Computed values

With PET-OMat-S (machine-learned potential), we obtain for HfZr2NbSi4 in Pmm2 an enthalpy of formation of -0.48 eV per atom.

With DFT (PBE), we obtain for D022 Ni3V in No. 139 a lattice parameter a of 3.528 angstrom, a cell length c of 7.217 angstrom, a mass density of 8.393 g/cm^3, an average nearest-neighbor distance ⟨dNN⟩ of 2.495 angstrom, a minimum distance from Ni to its nearest neighbors of 2.495 angstrom and a longest Ni–neighbour distance in the first coordination sphere of 2.523 angstrom. As measured, it has a = 3.543, c = 7.221 Å.

With DFT (PBE), we obtain for NbTaYLaO8 in No. 3 (+0.75% biaxial strain in the (001) plane) a calculated min. direct gap of 3.776 eV.

With MEAM (force field), we obtain for Mn2Fe3 intermetallic in No. 69 a cell volume per atom of 11.9 Å³/atom.